First-principles data

crystal & symmetry & case & lab value & method & remark & result \\
\hline
SnGeSb$_4$Te$_8$ & Cm & nanosheet, layer count 1 & - & PBE+D3(BJ) & doubtful & conduction band minimum below the vacuum level 4.71 eV \\
Ga$_2$NP & P3m1 & - & - & DFT-PBEsol & - & elastic constant C$_{33}$ 253.6 GPa; elastic constant C$_{44}$ 51.53 GPa \\
BaSrTi2O6 & P4mm & neutral Ti vacancy (6-fold site), 40-atom cell, from the pure elements & - & DFT (LDA) & doubtful: it includes the strain energy of another functional's geometry & formation energy E$_f$ 15.15 eV \\
intermetallic Mn$_3$Pt(10$\bar{1}$0) surface & P6$_3$/mmc & 8.9 Å thick film & - & DFT (LDA) & doubtful & workfunction 5.25 eV \\
Fe2CoCu & Pmmm & - & - & EAM (force field) & without LO-TO splitting & maximum zone-center phonon frequency (no LO-TO splitting) 284 1/cm \\
Mg2SnGeO6 & R3 & Bi substituting for Sn, 1 in 4 & - & AM05 & - & net spin magnetisation per cell 0.936 μB; largest on-site spin moment 0.150 μB \\
hexagonal Laves phase Cr$_2$Ta(10$\bar{1}$0) surface & - & 4.2 Å thick film & - & DFT-PBEsol & doubtful & workfunction 4.42 eV \\
ZnCdMg$_2$S$_2$O$_2$ & Pm & - & - & WC & - & calculated largest spacing between adjacent energy levels near the Fermi level 1.223 eV; calculated ε(lowest unoccupied) − ε(highest occupied) 1.223 eV \\
ZrHfCN & P3m1 & neutral hydrogen interstitial (H$_{\mathrm{i}}$), 36-atom supercell, elemental reference states & - & DFT-PBEsol & - & formation energy E$_f$ 0.43 eV \\
Al$_2$Ga$_4$SbP$_2$N$_3$ & Pm & - & - & BLYP & doubtful: it includes the strain energy of another functional's geometry & alloy formation enthalpy from the Pm parent compounds Ga$_4$Al$_2$P$_3$N$_3$ and Ga$_4$Al$_2$Sb$_3$N$_3$ 89.92 meV/atom \\
3R-MoSe$_2$ & - & nanosheet, layer count 1 & - & r²SCAN+rVV10 & - & energy of cleavage 0.35 J/m^2 \\
indium gallium aluminum oxide (InGa$_2$AlO$_6$) & R3 & substitutional tin on the indium site (SnIn), 1 of 4 replaced & - & DFT-PBE & doubtful: it includes the strain energy of another functional's geometry & energy of substitution 1.27 eV \\
Ag2CO3 & P21/m & (001) surface, 14.8 Å film & - & DFT-PBE & - & calculated E$_g$ (direct) 0.864 eV \\
tin rhenium sulfide (SnReS$_4$) & - & nanosheet & - & rev-vdW-DF2 & doubtful & workfunction 5.79 eV \\
cubic La$_2$O$_3$ & - & substitutional zirconium on the lanthanum site (ZrLa) (site 2 of 2), 1 of 16 replaced & - & DFT (LDA) & doubtful: it includes the strain energy of another functional's geometry & energy of substitution 0.89 eV \\
intermetallic TiCo(110) surface & Pm$\bar{3}$m & 10.4 Å thick film & - & EAM (force field) & - & surface energy per unit area 1.70 J/m^2 \\
cubic perovskite CsCdF3 & Pm-3m & Rb substituting for Cs, 1 in 8 & - & DFT-PBE & - & energy of substitution 0.05 eV \\
Ga$_5$AlTe$_3$Se$_3$ & - & nanosheet & - & HSEsol & doubtful & conduction band minimum below the vacuum level 3.67 eV \\
silver copper iodide (AgCuI$_2$) & P2$_1$/m & nanosheet, layer count 1 & - & PBE+D3(BJ) & doubtful & thickness d from the bottommost to the topmost atom 3.743 Å; lattice parameter a 4.125 Å \\
SnGeBi$_4$S$_8$ & C2/m & nanosheet, 2L & - & rVV10 & - & E$_{vac}$ − E$_{VBM}$ 6.09 eV \\
In2GaN3 & P3m1 & Pb substituting for Ga (site 1 of 2), 1 in 6 & - & DFT-PBE & doubtful: it includes the strain energy of another functional's geometry & energy of substitution 2.36 eV \\
magnesium telluride (MgTe) & - & (10$\bar{1}$0)-oriented film, approximately 12 Å thick, with Se on the outermost Te sites & - & DFT-PBE & - & E$_{vac}$ − E$_{VBM}$ 5.82 eV \\
WSeTe & P$\bar{3}$m1 & nanosheet, 3L & - & PET-OMat-S+D3(BJ) (machine-learned potential) & - & energy of cleavage 0.65 J/m^2 \\
tungsten germanide (WGe$_2$) & I4/mmm & (100) surface plane, 8.3 Å thick film & - & rVV10 & - & workfunction 4.87 eV \\
θ-Al$_2$O$_3$(100) surface & C2/m & 5.8 Å thick film & Al2O3 (phase not stated): mean surface energy 0.9 J/m² & PBE+D3(BJ) & doubtful: it includes the strain energy of another functional's geometry & surface energy per unit area 0.90 J/m^2 \\
indium aluminum oxide (InAlO$_3$) & R32 & substitutional lead on the aluminum site (PbAl), 1 of 8 replaced & - & DFT-PBE & - & net spin magnetisation per cell 0.926 μB; largest on-site spin moment 0.211 μB \\
InGaSeTe & - & neutral Te vacancy in a sheet, 36-atom cell & - & DFT-PBEsol & doubtful & E$_{vac}$ − E$_{VBM}$ 5.22 eV \\
NbO2 & C2/m & (100) surface, 18.5 Å film & - & DFT-PBE & - & workfunction 2.91 eV \\
platinum palladium silicide (PtPdSi$_2$) & P2$_1$/m & - & - & PET-OMat-S (machine-learned potential) & - & B$_0$ 157 GPa \\
platinum selenide (PtSe$_2$) & - & nanosheet & - & DFT-HSE06 & - & E$_{vac}$ − E$_{VBM}$ 6.21 eV \\
CsCl-type RbI(110) surface & - & 12.3 Å thick film & bulk RbI (Fm-3m): optical gap 5.7 eV (lowest absorption peak) & DFT-HSE06 & - & calculated E$_g$ (direct) 4.189 eV \\
SnGe4SiN8 & C2/m & - & - & MACE-MPA-0 (machine-learned potential) & - & G$_{Hill}$ 135.7 GPa; E$_{Hill}$ 330.6 GPa; VRH Poisson's ratio 0.218; empirically predicted hardness H$_V$ 20.49 GPa \\